BaPdPO6 (#149) / rev-vdW-DF2 / density of states N(E) averaged over approximately E_F ± 0.2 eV: 0.580 states/eV per atom
Ca3GaN3 (P4/mmm) / PBEsol / mean atomic volume: 16 A^3/atom
Na2TlInF6 (#146), +3% shear strain between [0001] and [11-20] / r2SCAN / ε_s: 8
YVO4 (I41/amd) / SOGGA / mean atomic volume: 13 A^3/atom; vs measured: volume 13.28 Å³/atom (diffraction)
AgAlS2 (#166) / HISS / calculated min. direct gap: 3.720 eV; vs measured: AgAlS2 (I-42d): band gap 3.13 eV (single crystal, room-temperature gap)
Ti3Ru (#71), +2% biaxial strain in the (001) plane, other dimensions held / PET-MAD-S 1.6 (machine-learned potential) / strain energy: 13.50 meV/atom / ⟨σ_∥⟩ (tension positive): 6.823 GPa
TaNbAsP (Pmm2), -3% biaxial strain in the (001) plane / SevenNet-l3i5 (machine-learned potential) (remark: without LO-TO splitting) / highest-frequency Γ mode without LO–TO splitting: 355 cm⁻¹
Mg2Cd3SSe4 (R3m), +1.5% biaxial strain in the (0001) plane, other dimensions held / r2SCAN / softest optical mode frequency at q = 0 (negative if unstable): 27.35 cm⁻¹ / average high-frequency dielectric constant: 5.356 / mean long-wavelength refractive index: 2.314
thortveitite-type Sc2Ge2O7 (C2/m), +1.5% biaxial strain in the (100) plane / rigid-ion Morse (force field) / strain energy: 4.557 meV/atom / ⟨σ_∥⟩ (tension positive): 3.825 GPa
CNH6F (#160) / HSE06+D3 (remark: without LO-TO splitting) / highest-frequency Γ mode without LO–TO splitting: 3158 cm⁻¹
CaZn3O4 (#221) / PBEsol / calculated electronic band gap: 0.7 eV
K2CaH3F (Immm) / PBEsol / incompressibility: 25 GPa
Cd2Ge2AsP3 (#5), -1% uniaxial strain along [100] / r2SCAN / mean atomic volume: 23 A^3/atom
LiZnSbO4 (#82) / r2SCANh / calculated min. direct gap: 3.430 eV
Li2SnPbSe3 (#8) / r2SCAN / electron effective mass m*: 0.25 m0
PbAl2ZrO6 (#164) / PBEsol / softest optical mode frequency at q = 0 (negative if unstable): 51.91 cm⁻¹